Computed values

Formula, Symmetry, System, Functional, Remark, ω_max(Γ) [1/cm], lab value
Ru2MnSb, Fm-3m, -, r2SCAN, without LO-TO splitting, 232, -
ZrVSb, I4/mmm, -, PET-MAD-S 1.6 (machine-learned potential), without LO-TO splitting, 263, -
Ir2Si3, P63/mmc, -, PBEsol, without LO-TO splitting, 380, -
Ni3Mg2Si, R-3m, -, r2SCAN, without LO-TO splitting, 429, -
CuHfSc2, P4/mmm, under uniaxial strain of -1% in the [001] direction, HSE06, without LO-TO splitting, 183, -
CsLi2TeCl, I4mm, -, PBEsol, without LO-TO splitting, 379, -
GaRh2Hf, I4/mmm, -, PET-OMat-S (machine-learned potential), without LO-TO splitting, 185, -
cassiterite (SnO2), -, "+1.6% strain along [110], no Poisson relaxation", PBEsol, without LO-TO splitting, 716, "unstrained SnO2 (rutile, P42/mnm): highest zone-centre phonon = 779.5 cm⁻¹ (powder, 80 K, Raman spectroscopy)"